Calculated properties

(1 0 0)-oriented tetragonal YIn6 surface (P4/nbm), film 9.8 angstroms in thickness by HSE06 → density of states within about 0.2 eV of the Fermi level 0.409 states/eV per atom
(11-20)-oriented rhombohedral AuCu2Sn3 surface (R-3), film 10.9 angstroms in thickness by optB88-vdW (remark: doubtful: it includes the strain energy of another functional's geometry) → surface energy 1.0 J/m2
monoclinic Co4Ni3Ag (P2/m) by optPBE-vdW → density of states within about 0.4 eV of the Fermi level 1.193 states/eV per atom, spin polarisation near the Fermi level -71.36 %, largest spin moment on one atom 1.712 μB
monoclinic Au4Ag3Sn2 (C2/m) by r2SCAN (remark: without LO-TO splitting) → highest zone-center phonon frequency 133 cm-1
rhombohedral Co3Ni2Cu3 (R3m), Mn(Co) defect (next to 9 Co and 3 Cu), 8.33% Mn-doped by PBEsol → lattice constant a 2.465 Å, lattice constant c 48.99 Å, mean distance from the doped site to its 12 nearest neighbours 2.482 Å, change in volume per atom 0.313 %
hexagonal Ga2TeS (P63mc) by r2SCAN+D3(BJ) → mean electron effective mass 0.21 m_e
tetragonal Rh2Pt9Au (P4/mmm), Ag(Rh) defect, substituted fraction x = 1/4 by r2SCAN → substitution energy 0.1 eV
trigonal Co3Ag2 (P3m1), Ni(Co) defect (site 5 of 6), 5.56% Ni-doped by PBEsol → density of states within about 0.4 eV of the Fermi level 0.882 states/eV per atom, spin polarisation near the Fermi level -58.94 %, net spin moment of the cell 28.52 μB, largest spin moment on one atom 1.761 μB
orthorhombic AgAlO2 (Pna21) by RS-DDH+SOC → computed widest gap near the Fermi level 3.153 eV, computed gap between filled and empty levels 3.153 eV; vs measured: band gap 2.83 eV
orthorhombic Y2ScAu (Imm2) by PBEsol → density of states within about 0.2 eV of the Fermi level 1.040 states/eV per atom, mean Fermi velocity 2.585 10⁵ m/s
monoclinic Mn2Cl2BrI (Cm) by r2SCAN+rVV10 → largest spin moment on one atom 4.578 μB
orthorhombic Ca3FeN3 (Cmcm) by PBEsol+SOC → density of states within about 0.4 eV of the Fermi level 0.456 states/eV per atom, largest spin moment on one atom 1.584 μB, largest orbital moment on one atom, in size 0.025 μB